First-principles data

compound	space group	case	observed	method	computed band gap Eg [eV]
CsCuSe	Pmma, No. 51	-	-	HSEsol	2.4
NaBiGeTe₃	P3m1, No. 156	-	-	HSE	1.4
Rb₂(N₃)Br	P4/mbm, No. 127	-	-	r2SCAN+rVV10	4.5
ordered MgSe₀.₂S₀.₈	I4/mmm, No. 139	-	-	HSE	3.5
Cu₂HgSnTe₄	I4̄2m, No. 121	-	-	HSE	0.4
Y₃NbO₇	C222₁, No. 20	-	-	HSE	4.5
Cs₂NbSeBr₅	I4mm, No. 107	-	-	HSE06+D3	2.2
CuC3N3H4Br	P-1	-	-	HSE	3.9
zinc-blende CdTe	F4̄3m, No. 216	-	band gap 1.47 eV (300 K)	an optimally tuned hybrid with spin-orbit coupling	1.6
ordered In₀.₅Al₀.₅N	Pna2₁, No. 33	-	In0.5Al0.5N (alloy, wurtzite, P63mc): optical gap 2.56 eV (film, sputtered on sapphire, degenerate n-type 10^20-10^21 cm-3, Burstein-Moss shifted)	G0W0 with spin-orbit coupling	3.1
Ba2PbSb2O8	R-3m	-	-	HSE06 with spin-orbit coupling	4.2
alpha-CaAlF5	C2/c	-	-	r²SCAN	8.2
SnIrSe	P21/c	-	-	HSE	0.9
Na₃GdI₂Br₄	C2, No. 5	-	-	HSE	4.3
C₄N₄Te	P2₁2₁2₁, No. 19	-	-	DD-RSH-CAM with spin-orbit coupling	3.2
Cu2CdSiSe3S	Cm	-	-	an optimally tuned hybrid with spin-orbit coupling	1.9
Cd₂ZnSe₃	Cmc2₁, No. 36	-	Cd2ZnSe3 (alloy, P63mc): band gap 1.99 eV (295 K, photoluminescence)	DD-r2SCANH with spin-orbit coupling	2.0
K2VS2F	P-3m1	-	-	HSE	1.7
Tl₇CuSn₈P₈S₃₂	P1, No. 1	-	-	HSEsol	2.1
Al₂CrF₉	P3̄m1, No. 164	-	-	r2SCAN+U	4.0
PbVTeO₆	P3̄1c, No. 163	-	-	r2SCAN+U	1.4
Li₇W₅O₁₆	P1̄, No. 2	-	-	r2SCAN+U	1.6
Ga₃Nb₁₂SbO₃₆	Cm, No. 8	start: r²SCAN	-	GW (G0W0@r2SCAN)	3.6
LiScW2O8	C2/c	-	-	r²SCAN	3.8
Ba₄AsBr₅	Immm, No. 71	-	-	HSE	2.2
cubic Sc2O3	Ia-3	-	band gap 5.9 eV (single crystal)	HSE	5.7
InSbSe₂	R3̄m, No. 166	-	-	HSE	0.0
MgAl2O4 spinel	Fd-3m	-	-	HSE	7.2
Sr6CdZr(BO3)6	R-3	-	-	DD-r2SCANH with spin-orbit coupling	7.7
ordered Sc₀.₅Ga₀.₅N	Pmc2₁, No. 26	-	-	r²SCAN	2.9
Ca₁₆AgSi₇O₃₂	Cm, No. 8	-	-	r²SCAN	1.0
corundum-type Rh₂O₃	-	-	optical gap 1.22 eV (corundum, 298 K, indirect, reflectance)	an optimally tuned hybrid with spin-orbit coupling	1.5